3R-AgInO2: theory against experiment

Volume: calculated: OFR2 14.69 Å³/atom; PBE0 14.79 Å³/atom; AFQMC on the volume (with the RPA's size correction) 14.73 Å³/atom; LDA 14.19 Å³/atom; HSE06 14.81 Å³/atom; rSCAN 14.76 Å³/atom; BLYP 15.97 Å³/atom; rVV10 15.44 Å³/atom; GGA-PBE 15.36 Å³/atom; BEEF-vdW 15.62 Å³/atom; PBE+D3(BJ) 14.98 Å³/atom; rev-vdW-DF2 14.97 Å³/atom; LDA+U 14.08 Å³/atom; SevenNet-0 (machine-learned potential) 15.43 Å³/atom | lab: 14.63 Å³/atom (diffraction)
Band gap: calculated: r²SCAN+rVV10 0.72 eV; r²SCAN0, on the r²SCAN structure 2.63 eV; r²SCAN 0.73 eV; optB88-vdW 0.29 eV; r²SCAN's gap plus its shift to 300 K, by r²SCAN's harmonic phonons, and in part a learned potential's expansion of a structure that it relaxed and DFT didn't, on the r²SCAN structure 0.47 eV; GW (G0W0 from PBE) 1.30 eV; mBJ 1.34 eV; GW (G0W0 from r²SCAN) 1.74 eV; HSE06 1.63 eV; DD-r²SCANH with spin-orbit coupling, on the r²SCAN structure 2.20 eV; GW (G0W0 from HSE06) 2.13 eV; LDA 0.29 eV; GGA-PBE 0.22 eV; GGA-PBEsol 0.26 eV | lab: 2.0 eV; 1.9 eV (α, delafossite); 2.05 eV (3-layer polytype, powder, diffuse reflectance)
Lattice constant c: calculated: LDA 18.61 Å; r²SCAN+D3 18.92 Å; MS2 18.93 Å; vdW-DF-cx 18.92 Å; GGA-PBEsol 18.82 Å; revPBE 19.23 Å; GGA-PBE 19.09 Å; revTPSS 19.01 Å; HSE06 18.89 Å; SCAN 18.88 Å; r²SCAN0 18.84 Å; PBE0 18.89 Å; BLYP 19.28 Å; r²SCAN 18.96 Å | lab: 18.875 Å (3-layer polytype, powder X-ray diffraction)